HSE06@PBE gives Cd1 O7 Ta2 Zn1 (Imma, No. 74) a calculated electronic band gap of 3.43 eV.
r²SCAN gives Ni1 Pd1 Rh4 S8 (F-43m, No. 216) (P = 6 GPa) a calculated electronic band gap of 0.00 eV.
r²SCAN predicts that Al2 O6 Sr1 Zr1 (P4/mmm, No. 123) (P = 6 GPa) has a ΔV/V of -2.622 %.
PET-MAD-S 1.6+D3(BJ) (machine-learned potential) gives InTe (P63/mmc) (-2.4% biaxial strain in the (0001) plane) (remark: without LO-TO splitting) a highest optical phonon frequency at Γ of 216 cm-1.
DFT-LDA gives C5 Pb1 Si5 Sn1 (P3m1, No. 156) (remark: doubtful) a DOS near EF (about ±0.4 eV) of 0.157 states/eV per atom.
DFT-LDA predicts that N2 O1 Si2 (Cmc21, No. 36) (uniaxial strain ε = -2.4% along [100]) has an ε(0) of 6.2. Experiment gives unstrained N2 O1 Si2 (Cmc21) a static permittivity of 6.17 (dielectric measurement at 1 MHz).
GGA-PBEsol predicts that Al3 Ga1 O8 Zn2 (Cm, No. 8) ((100) in-plane biaxial strain of +0.8%) has a volume of 10.2 Å^3/atom.
EAM (force field) gives Co4 Fe3 Pd4 Pt1 (Pmm2, No. 25) ((010) in-plane biaxial strain of -2.25%) a strain-induced change in total energy of 7.578 meV per atom and a mean in-plane stress (negative in compression) of -4.380 GPa.